With HSE06, we obtain for Pd3PtNi6 (Cm) (Cm order with 36% unlike pairs) a magnetization M of 0.76 μB/atom.
With r2SCAN, we obtain for Mg4MnCd3S4Te4 (Cm) (+1.5% uniaxial strain along [010]) a longest Mg–neighbour distance in the first coordination sphere of 2.783 Å and a mean transverse strain ε_trans of -0.533 %.
With PET-OMat-S (machine-learned potential), we obtain for Pb3SeTe2 (Cmmm, No. 65) (P = 8 GPa) a V/N of 26.4 A^3/atom.
With PET-MAD-S 1.6+D3(BJ) (machine-learned potential), we obtain for Ba4SbTe2Cl (I4/mmm, No. 139) an elastic tensor component C44 of 12.11 GPa, a ν_VRH of 0.238, a polycrystalline longitudinal elastic wave velocity v_l of 3.341 km s⁻¹, an aggregate shear-wave velocity V_S of 1.958 km s⁻¹ and a Debye temperature Θ_D from the average sound velocity of 186.6 K.
Calculations on titanium vanadium nickel silicide (TiV2NiSi2) (R-3m, No. 166) (biaxial ε_∥ = -3%, (0001) plane) with r2SCAN yield a V/N of 15.1 A^3/atom.
With PET-MAD-S 1.6 (machine-learned potential), we obtain for AuZn8 (I4/mmm) an elastic tensor component C44 of 8.03 GPa, a ν_VRH of 0.425, a polycrystalline longitudinal elastic wave velocity v_l of 3.365 km s⁻¹, an aggregate shear-wave velocity V_S of 1.218 km s⁻¹ and a Debye temperature Θ_D from the average sound velocity of 168.7 K.
With PET-OMAD-S (machine-learned potential), we obtain for ordered In0.5Al0.5Te (I4/mcm, No. 140) a polycrystalline shear modulus in the Voigt-Reuss-Hill approximation of 16.41 GPa, a Young's modulus (Voigt–Reuss–Hill average) of 40.78 GPa, an elastic tensor component C11 of 39.97 GPa, an elastic tensor component C12 of 13.51 GPa, an elastic tensor component C13 of 18.02 GPa and an elastic tensor component C33 of 66.92 GPa.
Calculations on lanthanum erbium indium oxide (La2Er2In2O) (I4/mmm, No. 139) with HSEsol yield a computed VBM–CBM gap of 0.00 eV.
Calculations on magnesium nickel oxide (Mg2NiO4) (Cmmm, No. 65) with HSE06 yield a V/N of 10.0 A^3/atom.
Calculations on CmPd3 (Pm-3m, No. 221) (+3% uniaxial deformation along [110], cell otherwise fixed) with HSE06 yield a computed VBM–CBM gap of 0.00 eV.
Calculations on C18H10Cl2As2O4 (P2_1/c, No. 14) with HSE06+D3(BJ) yield a computed VBM–CBM gap of 0.00 eV.
With OFR2, we obtain for PtNi3Al4 (Im-3m) a computed VBM–CBM gap of 0.00 eV.
With rev-vdW-DF2, we obtain for tantalum gallium chloride (Ta2GaCl6) (C2/m, No. 12) ((001) biaxial strain, ε_∥ = -1.5%, ε_⊥ = 0) an electronic density of states near the Fermi level (within about 0.2 eV) of 0.178 states/eV per atom, an E_strain of 3.371 meV atom⁻¹ and an average in-plane stress (tensile positive) of -1.299 GPa.
With PBEsol, we obtain for titanium hafnium niobium oxide (TiHf2NbO8) (C222, No. 21) (remark: doubtful) an E_f of -3.16 eV/atom.
With PBEsol, we obtain for NbO2 (Pbca) a V/N of 11.5 A^3/atom. Experiment gives NbO2 (I41/a) a volume of 11.71 Å³/atom (diffraction).
With GFN1-xTB (tight binding), we obtain for AlB4P3As2 (R3m) a V/N of 14.1 A^3/atom.
Calculations on Tl2MnSnTe4 (I-42m) with PBEsol yield a V/N of 30.1 A^3/atom. Measurements on it find a volume of 31.72 Å³/atom (175 K, diffraction).
With r2SCAN, we obtain for BaF2 (P4/nmm) a V/N of 18.1 A^3/atom. Experimentally, BaF2 (Fm-3m) has a volume of 19.86 Å³/atom (diffraction).
Calculations on LiCs2NF6 (Fm-3m, No. 225) (P = 3 GPa) with HSE06 (remark: doubtful) yield a harmonic average of the effective mass of holes over crystal directions of 3.350 m_0.
Calculations on Pt5GeP (P4/mmm) with MACE-MPA-0 (machine-learned potential) (remark: without LO-TO splitting) yield an ω_max(Γ) of 347 cm⁻¹.
Calculations on AsOF (P21) (started as P21) with HSE06+D3(BJ) yield a computed VBM–CBM gap of 5.32 eV.
Calculations on CdZn7S6Se2 (P3m1) with r2SCAN yield a harmonic average of the effective mass of holes over crystal directions of 0.444 m_0.
Calculations on LiAgCrO4 (I-4) with DD-RSH-CAM yield a computed VBM–CBM gap of 4.06 eV.
Calculations on Ti3MoCo2 intermetallic (P-3m1, No. 164) with MACE-MPA-0 (machine-learned potential) yield a V/N of 14.0 A^3/atom.